H1 I1 In1 (Immm) by DSH -> calculated band gap 2.18 eV
Ca3 Mg1 (P-6m2) by DFT-r2SCAN -> calculated band gap 0.00 eV
Ti4SSe7 (P3m1) by rVV10 -> calculated band gap 0.00 eV
B2 N1 P1 (Pmn21), [100], [010] shear strain component = +1.8% by evGW0@r2SCAN -> calculated band gap 1.19 eV
As4 In4 S1 Zn1 (R3m), in the unit cell of ZnIn4P4S by DFT-HSE06 -> calculated band gap 0.81 eV
Ag2ThBr6 (P-31m) by HSE06+D3(BJ) -> calculated band gap 4.03 eV
barium zincate (Cmcm), (001) plane strained biaxially by -1.5% by GLLB-SC -> calculated band gap 4.63 eV
aluminium phosphide (P42/mnm) by DFT-r2SCAN -> calculated band gap 2.16 eV; vs experiment: AlP (F-43m): band gap 2.45 eV (300 K, indirect)
Al2In2GaN5 (R-3m) by DD-PBE0+SOC -> calculated band gap 2.76 eV
Mg1 N1 O1 Sc1 (P4/mmm), uniaxially strained by -2.4% along [001] by DD-RSH-CAM -> calculated band gap 2.39 eV
double perovskite MgLa2GeO6, at p = 20 GPa by DFT-HSE06 -> calculated band gap 5.97 eV
Au2 Mg1 Se4 (I41/a) by DFT-HSE06 -> calculated band gap 0.74 eV
Ge1 Sn1 (P-6m2) by DFT-HSE06 -> calculated band gap 0.00 eV
Al1 As3 Ga2 (I-4m2), at p = 0.5 GPa by HSE03 -> calculated band gap 1.65 eV
Ag1 Au1 S1 (P21/m) by evGW0@r2SCAN -> calculated band gap 1.14 eV
Al2 Au2 Se3 Te1 (C2) by DFT-HSE06 -> calculated band gap 1.92 eV
BaSbH (R3m) by DFT (LDA) (remark: doubtful: the gap is so narrow that the bands may be crossed or inverted) -> calculated band gap 0.07 eV
MgZnO2 (P-4m2) by B3LYP -> calculated band gap 4.10 eV; vs experiment: MgZnO2 (alloy, P63mc): band gap 4.5 eV (film)
Cu3 La6 Ni1 (Amm2) by HSE12s+SOC -> calculated band gap 0.00 eV
Au1 C2 Sc1 (Amm2), in the unit cell of ScNiC2 by DFT-HSE06 -> calculated band gap 0.00 eV
Ag1 Se2 Y1 (P2/m) by DFT-HSE06 -> calculated band gap 2.20 eV
C2 Ca1 Mg1 Rh2 (Fmmm), in the unit cell of CaMgRh2N2 by MS-PBEl -> calculated band gap 0.00 eV
HgF2 (Pnma), +2% uniaxial strain along [100] by DFT-HSE06 -> calculated band gap 2.68 eV
Al4TiGeO10 (Amm2), on the lattice of Al4HfTiO10 by DFT-HSE06 -> calculated band gap 5.04 eV
WC-type molybdenum mononitride (P-6m2) by N12 -> calculated band gap 0.00 eV; vs experiment: MoN (phase not stated): band gap 0 eV (a metal, no gap)
Ge1 S2 Se6 Sn3 (P3m1) by HSE06+D3(BJ) -> calculated band gap 0.69 eV
Al3 As4 Ga5 Sb4 (Amm2), uniaxially strained by +1.5% along [100] by DFT-HSE06 -> calculated band gap 0.84 eV
MnCo5Sb (P4/mmm) by PBEsol+SOC -> calculated band gap 0.00 eV
Cs1 H2 Rb1 Se2 (Pm) by DFT-HSE06 -> calculated band gap 3.64 eV
C1 Ga2 Mn2 Y1 (P4/mmm), -3% [100] uniaxial strain, lateral dimensions fixed by HISS -> calculated band gap 0.00 eV
silicon dioxide (C2), (010) plane strained biaxially by -2.4% by DFT-HSE06 -> calculated band gap 7.59 eV; vs experiment: unstrained SiO2 (phase not stated): band gap 9.2 eV
Fe1 Na1 Se3 (R-3) by PBEsol+SOC -> calculated band gap 0.00 eV